{"compound": "Sc3AsS2", "space_group": "Immm", "method": "DFT-HSE06", "mean atomic volume [Å³ per atom]": 18.4}
{"compound": "ilmenite-type ZnSnO3", "space_group": "R-3", "system": "+3.6% uniaxial strain along [0001]", "method": "HISS", "remark": "without LO-TO splitting", "ω_max(Γ) [1/cm]": 670}
{"compound": "Sb₂Se₂Te", "space_group": "R3m, rhombohedral", "method": "r2SCAN+rVV10", "theoretical minimum direct band gap [eV]": 0.526}
{"compound": "YZnGa₅", "space_group": "P4/mmm, tetragonal", "method": "DFT-PBEsol", "minimum optical phonon frequency ω_min at the Γ point (imaginary modes negative) [1/cm]": 51.40}
{"compound": "W₂OF₈", "space_group": "C2/m, monoclinic", "method": "rVV10", "mean atomic volume [Å³ per atom]": 15.6}
{"compound": "K₅AuO₂Se", "space_group": "P4/mmm, tetragonal", "method": "DFT-PBEsol", "remark": "without LO-TO splitting", "ω_max(Γ) [1/cm]": 605}
{"compound": "Zn₃CdC₄N₈", "space_group": "R3̄m, rhombohedral", "method": "DFT-PBEsol", "theoretical energy band gap [eV]": 1.92}
{"compound": "NaAlAsH", "space_group": "P6₃mc, hexagonal", "system": "[112̄0] axis strained uniaxially by -2%", "method": "DFT-r2SCAN", "average lateral strain [%]": 0.535}
{"compound": "Mo₈Pd", "space_group": "I4/mmm, tetragonal", "method": "DFT-r2SCAN", "density of states within about 0.2 eV of the Fermi energy [states/eV per atom]": 0.894, "G_Hill [GPa]": 82.64, "Hill Young's modulus EH [GPa]": 223.6, "elastic tensor component C11 [GPa]": 359.9, "elastic tensor component C12 [GPa]": 211.5, "elastic tensor component C13 [GPa]": 177.7}
{"compound": "TiRhCu₄", "space_group": "F4̄3m, cubic", "method": "SCAN", "ΔHf [eV/atom]": -0.22}
{"compound": "InAl₂PN₂", "space_group": "P3m1, trigonal", "method": "PET-MAD-S 1.6 (machine-learned potential)", "elastic tensor component C44 [GPa]": 39.74, "ν (Hill average)": 0.315, "Vickers hardness predicted by an empirical model [GPa]": 8.116, "longitudinal acoustic velocity (polycrystalline average) [km/s]": 6.878, "transverse acoustic velocity vT in polycrystalline form [km/s]": 3.578, "Debye characteristic temperature from elastic data [K]": 483.2}
{"compound": "RbKF₂", "space_group": "Fm3̄m, cubic", "method": "revPBE0", "theoretical energy band gap [eV]": 8.89}
{"compound": "chalcopyrite cadmium tin arsenide", "space_group": "I4̄2d, tetragonal", "system": "+0.8% (110) biaxial strain", "method": "DFT (LDA)", "minimum optical phonon frequency ω_min at the Γ point (imaginary modes negative) [1/cm]": 45.23}
{"compound": "SnGeSi₆", "space_group": "Pm, monoclinic", "system": "applied [100]–[001] shear of +1.5%", "method": "CHGNet 0.3.0 (machine-learned potential)", "minimum optical phonon frequency ω_min at the Γ point (imaginary modes negative) [1/cm]": 51.54}
{"compound": "Ti₄AsInN₂", "space_group": "P6̄m2, hexagonal", "method": "DFT-PBEsol", "minimum optical phonon frequency ω_min at the Γ point (imaginary modes negative) [1/cm]": 78.29, "basal-plane resistivity due to electron-phonon scattering at 300 K [uOhm cm]": 37.74, "phonon resistivity ρph parallel to c at T = 300 K [uOhm cm]": 40.53, "dimensionless electron–phonon coupling λel-ph": 0.277, "conduction-electron mean free path at 300 K [nm]": 6.688}
{"compound": "MgAlInS₄", "space_group": "P222, orthorhombic", "method": "DFT (LDA)", "remark": "doubtful: it includes the strain energy of another functional's geometry", "MgIn₂S₄–MgAl₂S₄ mixing energy (P4̄2m endmembers as reference) [meV per atom]": -4.224}
{"compound": "VPd₇", "space_group": "I4/mmm, tetragonal", "system": "[110] axis strained uniaxially by -1%", "method": "DFT-PBEsol", "density of states within about 0.2 eV of the Fermi energy [states/eV per atom]": 1.038, "energy relative to the unstrained structure [meV per atom]": 1.187, "stress along the uniaxial loading direction (positive for tension) [GPa]": -2.479}
{"compound": "Ba₂AgN", "space_group": "R3m, rhombohedral", "method": "PET-MAD-S 1.6+D3(BJ) (machine-learned potential)", "ΔHf [eV/atom]": -0.46}
{"compound": "MgHfF₆", "space_group": "Fm3̄m, cubic", "method": "PET-MAD-S 1.6+D3(BJ) (machine-learned potential)", "ΔHf [eV/atom]": -4.01}
{"compound": "Cs₆AgAu₃I₂", "space_group": "I4mm, tetragonal", "method": "DFT-PBEsol", "longitudinal acoustic velocity (polycrystalline average) [km/s]": 1.950, "transverse acoustic velocity vT in polycrystalline form [km/s]": 1.121, "Debye characteristic temperature from elastic data [K]": 108.3}
{"compound": "BaRuSb", "space_group": "P4/nmm", "method": "MACE-MPA-0 (machine-learned potential)", "bulk modulus [GPa]": 33}
{"compound": "CaBi₂S₄", "space_group": "Cmcm, orthorhombic", "method": "DFT-HSE06", "ΔHf [eV/atom]": -0.87}
{"compound": "CuZn₂Al₆", "space_group": "P6̄2m, hexagonal", "method": "DFT-r2SCAN", "mean atomic volume [Å³ per atom]": 15.1}
{"compound": "Rb₂NaKH₄", "space_group": "Cmmm, orthorhombic", "method": "revPBE0", "remark": "without LO-TO splitting", "ω_max(Γ) [1/cm]": 813}
{"compound": "Ga₂SeTe₂", "space_group": "Imm2, orthorhombic", "method": "DFT-PBEsol", "remark": "doubtful", "orientationally averaged electronic relative permittivity εr,∞": 10.39, "κl,avg (300 K) [W/m-K]": 3.307, "Tr(κL)/3 at 300 K with zero isotopic mass variance [W/m-K]": 3.366, "orientationally averaged refractive index in the long-wavelength limit": 3.223}
{"compound": "coesite (silica)", "system": "+1% (010) biaxial strain", "method": "B3LYP", "theoretical energy band gap [eV]": 7.95, "measured": "unstrained SiO2 (amorphous, fused silica): band gap = 8.9 eV"}
{"compound": "SrCaSc₄O₈", "space_group": "F4̄3m, cubic", "system": "+1.5% (110) biaxial strain", "method": "DFT-HSE06", "remark": "without LO-TO splitting", "ω_max(Γ) [1/cm]": 639}
{"compound": "CdI2-type hafnium disulfide", "method": "DFT (LDA)", "mean atomic volume [Å³ per atom]": 20.7}
{"compound": "BaMgAsF", "space_group": "P4/nmm, tetragonal", "method": "DFT-HSE06", "theoretical energy band gap [eV]": 2.21}
{"compound": "YHBr₂", "space_group": "P6₃/mmc, hexagonal", "system": "+2.4% (0001) biaxial strain", "method": "PET-MAD-S 1.6+D3(BJ) (machine-learned potential)", "mean atomic volume [Å³ per atom]": 22.9}
{"compound": "γ-germanium selenide", "space_group": "P6₃mc, hexagonal", "method": "DFT (LDA)", "mean atomic volume [Å³ per atom]": 22.4, "measured": "GeSe (Pnma): volume = 22.91 Å³/atom (diffraction)"}
{"compound": "TlCl₂Br", "space_group": "Cm, monoclinic", "system": "at 4.5 GPa", "method": "HSE06+D3", "theoretical minimum direct band gap [eV]": 2.933}